PuIr2Si2 in P4/nmm, +0.75% uniaxial strain along [110] by DFT (PBEsol) (remark: not the ground state) → electronic DOS in a window of about ±0.2 eV centered on the Fermi energy 2.127 states/eV per atom, electron spin polarization in an energy window around E<sub>F</sub> 76.90 %, maximum spin magnetic moment on a single atom 4.765 Bohr magnetons, ΔE vs. the undeformed cell 0.541 meV per atom, σ (uniaxial, tension positive) 1.363 GPa
TiRh4Zn2Ge in I4mm by vdW-DF-cx → electronic DOS in a window of about ±0.4 eV centered on the Fermi energy 0.345 states/eV per atom
Ni7AuSn8 in P-3m1 by DFT (r2SCAN) → atomic volume 17.7 Å3/atom
C<sub>7</sub>H<sub>8</sub>Te in P2<sub>1</sub> by PBEsol+D3(BJ) → computed energy gap 2.53 eV
Pd<sub>4</sub>Mo<sub>4</sub>VTi<sub>3</sub> in P-1 by SevenNet-l3i5 (machine-learned potential) → E − E(I4mm ordering) -4.088 meV per atom
SrLuCuS2Se in Cmcm by AK13 → computed energy gap 2.13 eV
CoRhSr<sub>2</sub>Si<sub>2</sub> in P-4m2 by PBEsol+DMFT → computed energy gap 0.00 eV
Cs2PbHgCl6 in Fm-3m, -1.2% uniaxial strain along [111] by MS2 (remark: doubtful) → electron band mass 0.29 m_0
SnReF6 in R-3 by SevenNet-l3i5 (machine-learned potential) (remark: without LO-TO splitting) → maximum zone-center phonon frequency (no LO-TO splitting) 530 cm⁻¹
Al<sub>3</sub>CuRu in I4mm by DFT-LDA → computed energy gap 0.00 eV
Al<sub>3</sub>PtRu<sub>2</sub> in P4/mmm by DFT (r2SCAN) → electronic DOS in a window of about ±0.2 eV centered on the Fermi energy 0.426 states/eV per atom
Sn<sub>5</sub>C<sub>4</sub>O in R-3m by SOGGA → enthalpy of formation 0.70 eV atom⁻¹
δ-tantalum nitride by PET-OMAD-S (machine-learned potential) → bulk modulus B 374 GPa; vs lab value: TaN (P-6m2): bulk modulus 351 GPa (powder, in situ high-pressure X-ray diffraction)
MnCo3Ge2O8 in Imma by DFT (r2SCAN) → net magnetization 0.14 μB per atom
AlAgPtRh in F-43m by DFT (r2SCAN) → electronic DOS in a window of about ±0.2 eV centered on the Fermi energy 0.562 states/eV per atom, average Fermi velocity 4.651 10⁵ m/s
V2MoSe6 in P-6m2, -1% uniaxial strain along [11-20] by r²SCAN+rVV10 → atomic volume 21.1 Å3/atom